[PET-MAD-S 1.6 (machine-learned potential)] NbTi3O8 (niobium titanium oxide) [No. 12], -1.2% biaxial strain in the (100) plane: mean atomic volume = 11 Å³ per atom
[GFN1-xTB (tight binding)] C5GeSi2 [No. 8], +1% uniaxial strain along [100]: mean atomic volume = 10 Å³ per atom
[r²SCAN] intermetallic TiCu [No. 38]: mean atomic volume = 14 Å³ per atom; vs experiment: TiCu (P4/mmm): volume = 14.08 Å³/atom (diffraction)
[GGA-PBE] RuCo2Si6 (ruthenium cobalt silicide) [No. 71]: mean atomic volume = 14 Å³ per atom